First-principles data

Formula  Symmetry  Theory  Result  measured
manganese fluoride (Mn₁₂F₂₃)  Imm2  r²SCAN+rVV10  formation energy -2.82 eV/atom  -
Li3LaSb2  P-3m1  HSE06 hybrid DFT  calculated band gap 0.41 eV  -
Tl₃AsO₄  P-43m  r2SCAN meta-GGA  volume 21.0 Å³/atom  -
EuSeO3  R3c  r2SCAN meta-GGA  volume 16.3 Å³/atom  -
Cs₃OI  Pm-3m  r²SCAN+rVV10  volume 39.0 Å³/atom  -
nickel gold fluoride (NiAuF₅)  P4/mmm  r²SCAN+U  volume 17.0 Å³/atom  -
cesium palladium phosphide (Cs₂PdP₂)  Cmcm  r²SCAN+rVV10  net magnetic moment 0.00 μB/atom  -
lithium beryllium tantalum oxide (LiBeTaO₄)  I-4  DFT (PBE)  volume 12.5 Å³/atom  -
Ba-Ca-Bi compound BaCa₂Bi₂  P-3m1  HSE06 hybrid DFT  calculated least direct gap 1.69 eV  -
Ra2ScNbO6  I4/mmm  r2SCAN meta-GGA  calculated band gap 3.19 eV  -
BeH(BH4)  Cc  DFT (PBE)  density 0.67 g/cm³; cohesive energy 3.12 eV/atom  -
CaAgSi2  Cmcm  r2SCAN meta-GGA  volume 19.6 Å³/atom  -
Na2CdO2  P21/c  r2SCAN meta-GGA  net magnetic moment 0.00 μB/atom  -
LiScPtSn  F-43m  DFT (PBE)  volume 17.4 Å³/atom  -
Cr2B5  P-6m2  DFT (PBE)  volume 7.6 Å³/atom  -
HfMoO₄(TeO₃)  P2₁/m  HSE06 hybrid DFT  calculated least direct gap 5.21 eV  -
Mn-Pt-Al compound MnPtAl  P6₃/mmc  r2SCAN meta-GGA  volume 14.9 Å³/atom  -
Ag(BF4)F  P4/n  DFT (PBE)  volume 13.9 Å³/atom  volume 12.86 Å³/atom (diffraction)
rubidium niobium vanadium oxide (Rb₅Nb₄VO₁₅)  Pm  r²SCAN+rVV10  formation energy -2.70 eV/atom  -
Li-Pt-Al compound LiPtAl₂  Fm-3m  r2SCAN meta-GGA  density 7.69 g/cm³; energy above competing phases -23 meV/atom; cohesive energy 4.50 eV/atom; states at Fermi level 0.23 per eV per atom  -
sodium calcium vanadium fluoride (NaCaVF₅)  C2/m  r²SCAN+U  density 3.10 g/cm³  -
BaCa(CO₃)₂  R32  HSE06 hybrid DFT  calculated band gap 6.44 eV  -
calcium chromium nitride (Ca₃CrN₃)  Cmcm  DFT (PBE)  formation energy -0.92 eV/atom  -
Rb3NiO2(O2)2  C2/c  r²SCAN+U  calculated band gap 0.82 eV  -
Os-Mn-Sn compound Os₂MnSn  Fm-3m  r2SCAN meta-GGA  volume 15.1 Å³/atom  -
MnNi3Be4  R-3m  r²SCAN+rVV10  density 6.13 g/cm³; energy above competing phases 31 meV/atom; cohesive energy 4.58 eV/atom; states at Fermi level 0.45 per eV per atom  -
cotunnite (PbCl₂)  -  r2SCAN meta-GGA  shear modulus 11 GPa; Young's modulus 28 GPa  shear modulus 10.24 GPa (orthorhombic, single crystal, 298 K, isotropic Hill average from single-crystal elastic constants, Brillouin scattering)
Tm-W-Ir compound TmWIr₆  Fm-3m  r2SCAN meta-GGA  volume 15.1 Å³/atom  -
Cs-Ba-Sn compound Cs₂BaSn₄  P2₁/m  DFT (PBE)  net magnetic moment 0.00 μB/atom  -
ruthenium iridium fluoride (RuIrF₆)  R-3  r2SCAN meta-GGA  shear modulus 31 GPa; Young's modulus 79 GPa  -
K3LaBi2  Ibam  r2SCAN meta-GGA  density 3.89 g/cm³; energy above competing phases 74 meV/atom; cohesive energy 2.55 eV/atom  -
BaAuBO3  P21/m  HSE06 hybrid DFT  calculated least direct gap 2.10 eV  -